DFT results

| Formula | Space group | System | Method | Remark | Result | observed |
|---|---|---|---|---|---|---|
| galena (PbS) | Fm-3m | (110) surface plane, 10.6 Å film | CHGNet 0.3.0 (machine-learned potential) | - | surface energy σ 0.19 J m⁻² | - |
| 3R-TaS2 | R3m | - | PBE+D3(BJ) | - | mean atomic volume 18.7 Å^3/atom | TaS2 (Fmm2): volume = 35.06 Å³/atom (diffraction) |
| ZrVF6 | I4/mmm | neutral antisite Zr on the vanadium sublattice (Zr_{V}), 32-atom cell | r2SCAN+rVV10 | - | total magnetization of the cell 1 Bohr magnetons; largest local magnetic moment (spin contribution) 2.180 Bohr magnetons | - |
| Sb4Sn3Ge5 | P2 | - | r2SCAN meta-GGA | doubtful: it includes the strain energy of another functional's geometry | formation energy per atom 0.27 eV per atom | - |
| open-framework Si (Si24) | Cmcm | neutral Si vacancy (site 2 of 3), 60-atom cell | DFT (PBEsol) | doubtful | total magnetization of the cell 0.348 Bohr magnetons; largest local magnetic moment (spin contribution) 0.043 Bohr magnetons | - |
| TiW7 | P2/m | substitutional vanadium impurity at the Ti site, 1 in 4 | r2SCAN meta-GGA | - | substitutional energy 0.00 eV | - |
| ordered Ge2.5Si0.5N4 | Pm | neutral vacant Ge site (Va_{Ge}) (site 5 of 5), 28-atom cell, from the pure elements | PBE+D3(BJ) | doubtful: it includes the strain energy of another functional's geometry | E_f 8.94 eV | - |
| Mg5CdO6 | C2/m | neutral vacant Mg site (Va_{Mg}) (site 2 of 3), 24-atom cell, from the pure elements | DFT (PBEsol) | - | E_f 7.79 eV | - |
| ordered AlP0.5As0.5(11-20) surface | P3m1 | 7.9 Å film | DFT (PBEsol) | doubtful: it includes the strain energy of another functional's geometry | surface energy σ 0.79 J m⁻² | - |
| HfSeTe | - | neutral Se vacancy in a sheet, under +2% of biaxial strain in its plane, 36-atom cell, from the pure elements | DFT (PBE) | doubtful: it includes the strain energy of another functional's geometry | E_f 3.39 eV | - |
| ordered Hf0.5Zr0.5NiSn(11-20) surface | R3m | 8.7 Å film | DFT (PBE) | - | mean NN distance 2.561 angstrom; vertical distance between the film's topmost and bottommost nuclei 6.915 angstrom; minimum interatomic distance 2.486 angstrom | - |
| WGeSi | I4mm | substitutional Bi impurity at the Ge site (Bi_{Ge}), 1 in 9 | DFT (PBEsol) | - | a 3.281 angstrom; length of lattice vector c 8.137 angstrom; doped-site bond distance d_avg, averaged over the 10 nearest neighbours 2.772 angstrom; relative variation of the volume per atom 3.051 % | - |